MgZnO<sub>2</sub> (Pmmn) / DFT (PBEsol) / theoretical smallest direct gap: 2.827 eV; vs experimental value: MgZnO2 (alloy, P63mc): band gap = 4.5 eV (film)
InAl<sub>5</sub>N<sub>5</sub>P (P3m1), neutral interstitial O (O<sub>i</sub>), 48-atom simulation cell / hybrid DFT (HSE06) / density of states within about 0.4 eV of the Fermi level: 0.027 states/eV per atom